Simulation summary

1. BeLiP [P4/nmm, #129]: r2SCAN+rVV10 formation energy -0.7 eV per atom
2. AuCa3Na2Sb3 [Amm2, #38]: DFT-HSE06 calculated energy gap 0.7 eV
3. palladium(IV) fluoride (PdF4) [Fdd2, #43]: DFT-r2SCAN mean atomic volume 12 Å³/atom; vs experiment: volume 12.57 Å³/atom (diffraction)
4. Mo4NbHf [P4/mmm, #123]: DFT-PBEsol line resistivity at 8 nm linewidth and 300 K (square cross-section) 13.9 μΩ·cm
5. AgNa2KO2 [Pnnm, #58]: Boltzmann equation in r2SCAN directionally averaged lattice thermal conductivity κL at room temperature from the r2SCAN phonon BTE 2.71 W/(m·K)
6. SnInSbO6 [P312, #149]: DFT-r2SCAN highest hole effective mass in any crystal direction 16.16 mₑ, separation ΔE between the top valence band and the next lower band at the hole band edge 0.49 eV, minimum same-k energy spacing from the lowest conduction band to the next near the conduction band minimum 4.90 eV, minimum splitting between the top two valence bands near the VBM 0.07 eV
7. Al2Ti3C4 [R-3m, #166]: DFT-r2SCAN shear modulus μ 144 GPa, modulus of elasticity in tension 350 GPa
8. GaInPd3Li3Ge4 [Pbam, #55]: DFT-r2SCAN mean atomic volume 16 Å³/atom
9. Mo6KS6 [P-6, #174]: r2SCAN+rVV10 current spin polarization P (majority minus minority) 0.0 %, root mean square Fermi velocity 3.19 10⁵ m/s, minimum plasma energy ħω_p over all directions 0.32 eV, resistivity scaling figure of merit ρ0 × λ 61.4 10⁻¹⁶ Ω m², resistivity × electron MFP, best axis 21.6 10⁻¹⁶ Ω m², resistivity–mean free path product along the least favorable axis 788.5 10⁻¹⁶ Ω m²
10. RaPdF6 [R-3]: DFT-r2SCAN mean atomic volume 15 Å³/atom
11. CsCrSnSe4 [Pm]: r2SCAN+rVV10 (remark: or more) highest hole effective mass in any crystal direction 50 mₑ
12. pyrochlore Mn2Tl2O7: r2SCAN+U net magnetic moment μ 0.5 μ_B/atom; vs experiment: saturation moment per atom 0.498 μB (pyrochlore)
13. InK3F6 [R-3, #148]: DFT-r2SCAN formation energy -3.0 eV per atom
14. V6Ba10O25 [P-6, #174]: DFT-HSE06 calculated energy gap 3.7 eV
15. Zr4PSCl4 [P-3m1]: DFT-r2SCAN current spin polarization P (majority minus minority) 0.0 %, ωp (maximum over directions) 5.49 eV, resistivity scaling figure of merit ρ0 × λ 19.8 10⁻¹⁶ Ω m², resistivity × electron MFP, best axis 13.2 10⁻¹⁶ Ω m², root mean square Fermi velocity 7.85 10⁵ m/s
16. mitrofanovite Pt3Te4: r2SCAN+rVV10 ωp (maximum over directions) 5.03 eV, mean in-plane plasma energy ħω_p 5.03 eV